| crystal | space group | case | measured | theory | remark | result |
|---|---|---|---|---|---|---|
| vacancy-ordered double perovskite cesium tellurium chloride | - | +2% biaxial strain parallel to (001), zero out-of-plane strain | unstrained Cs2TeCl6 (Fm-3m): highest zone-centre phonon = 286 cm⁻¹ (powder, Raman) | DFT-r2SCAN | without LO-TO splitting | highest zone-center phonon 277 cm-1 |
| TaTiGaO₆ | P4₂nm, No. 102 | at 2.5 GPa | - | r2SCAN0 | - | calculated smallest direct gap 4.547 eV |
| SiSn | Imm2, No. 44 | - | - | DFT-PBE | - | density 4.156 g/cm³; mean distance to the nearest neighbour 2.502 Å; lattice constant a 4.285 Å; lattice constant b 7.415 Å; lattice constant c 7.384 Å; mean distance from the Sn site to its 4 nearest neighbours 2.692 Å |
| ZrSn3S8 | C2/m | - | - | MACE-MPA-0+D3(BJ) (machine-learned potential) | - | shear modulus (Hill average) 25.91 GPa; Young's modulus (Hill average) 65.55 GPa; Poisson's ratio (Hill average) 0.265 |
| MgCaSeTe | R3m, No. 160 | - | - | PBE0@PBE | - | calculated band gap 3.28 eV |
| Zn₂MgS₂Se | Imm2, No. 44 | - | - | PET-MAD-S 1.6 (machine-learned potential) | - | bulk modulus 64 GPa |
| Ga₂B₂N₃P | Cm, No. 8 | - | - | RPBE | - | electron effective mass 0.33 m_e |
| orthorhombic zinc silicon nitride | Pna2₁, No. 33 | +2.4% biaxial strain parallel to (010) | - | HSE06@PBE | - | calculated band gap 4.60 eV |
| CuHf | Pm3̄m, No. 221 | - | - | DFT-r2SCAN | - | volume 16.6 Å³/atom |
| TlCu2TaS4 | Ama2 | - | - | DFT-PBEsol | - | hole mass (harmonic mean over directions) 1.053 m_e |
| SrBaF₄ | P4/mmm, No. 123 | - | - | DFT-PBE | - | energy relative to the R-3m order 0.176 meV/atom |
| wurtzite GaN | P63mc | +1% biaxial strain in the (0001) plane | unstrained GaN (wurtzite, P63mc): band gap = 3.44 eV (300 K) | HSE06@PBE | - | calculated smallest direct gap 2.797 eV |
| HfTiO4 | Pmn21 | at 6 GPa | - | DFT-PBE | - | volume 11.4 Å³/atom |
| NiGe2 | Cmce | +2% biaxial strain in the (001) plane | - | vdW-DF-cx | - | density of states within about 0.4 eV of the Fermi level 0.389 states/eV per atom; mean in-plane stress, positive in tension 4.304 GPa |
| Hf₂GeSiO₈ | I4̄, No. 82 | - | - | DFT-PBE | - | lowest optical phonon at the zone centre (negative if imaginary) 134.9 cm⁻¹ |
| cuprite cuprous oxide | - | strained +4.5% in shear between [001] and [110] | - | rigid-ion Morse (force field) | - | energy relative to the unstrained cell 1.640 meV/atom; shear stress 0.917 GPa |
| Ga₂SrAs₂ | P2₁/c, No. 14 | -3% biaxial strain parallel to (001) | - | HSE06@PBE | doubtful: the k-points may have missed a band edge, or a crossing of bands | calculated smallest direct gap 1.865 eV |
| Re3SnS6Se2 | Pm | - | - | r2SCAN+rVV10 | doubtful: it includes the strain energy of another functional's geometry | formation energy -0.32 eV/atom |
| Sb4Se3Te3 | - | sheet, +3% biaxial strain in its plane | - | HSE06@PBE | doubtful | ionization potential 5.35 eV |
| MoWS₂Se₂ | P6̄m2, No. 187 | - | - | CHGNet 0.3.0+D3(BJ) (machine-learned potential) | - | volume 18.7 Å³/atom |
| VTiHf₂O₈ | P2/m, No. 10 | strained +1.5% in shear between [001] and [010] | - | DFT-PBE | - | mean distance to the nearest neighbour 1.980 Å; shortest distance from O to its first shell of neighbours 1.908 Å; longest distance from O to its first shell of neighbours 2.118 Å |
| lutetium tantalate (LuTaO₄) | Pc, No. 7 | - | - | DFT-PBEsol | without LO-TO splitting | highest zone-center phonon 814 cm-1 |
| hexagonal close-packed rhodium | - | - | - | DFT-PBE | - | density of states within about 0.2 eV of the Fermi level 1.744 states/eV per atom |
| BSbO₄ | P3₁21, No. 152 | - | - | DFT-PBE | - | calculated band gap 2.25 eV |
| ZrFe₂Si₂ | I4/mmm, No. 139 | +2.4% biaxial strain parallel to (001), zero out-of-plane strain | - | DFT-r2SCAN | - | density of states within about 0.2 eV of the Fermi level 0.591 states/eV per atom |
| Hg4SSe3 | P3m1 | -1.2% biaxial strain in the (0001) plane | - | DFT-HSE06 | - | calculated band gap 0.00 eV |
| germanium selenide (GeSe) | - | two-dimensional crystal, ε_biax = +1.5% in plane | - | DFT-PBE | without LO-TO splitting | highest zone-center phonon 231 cm-1 |
| NiAs-type aluminum phosphide | P6₃/mmc, No. 194 | - | - | GFN1-xTB (tight binding) | - | energy relative to the wurtzite structure 202.9 meV/atom |
| Zn₂SSe | P3m1, No. 156 | at 3 GPa | - | PET-OMat-S+D3(BJ) (machine-learned potential) | - | lowest optical phonon at the zone centre (negative if imaginary) 40.68 cm⁻¹ |
| tetragonal BiOBr | P4/nmm | +1.5% uniaxial strain along [100], other dimensions held | - | MACE-MPA-0+D3(BJ) (machine-learned potential) | - | lowest optical phonon at the zone centre (negative if imaginary) 48.43 cm⁻¹ |
| MoWGeSi₃ | P4mm, No. 99 | - | - | DFT-r2SCAN | - | lattice constant a 3.237 Å; lattice constant c 7.910 Å; density 8.747 g/cm³; mean distance to the nearest neighbour 2.591 Å; shortest distance from Si to its first shell of neighbours 2.557 Å; longest distance from Si to its first shell of neighbours 2.762 Å |
| tantalum pentoxide (Ta₂O₅) | Pmmn, No. 59 | +1.5% biaxial strain parallel to (001) | unstrained Ta2O5 (Amm2): band gap = 4.0 eV (powder, diffuse reflectance) | DFT-r2SCAN | - | calculated smallest direct gap 3.266 eV |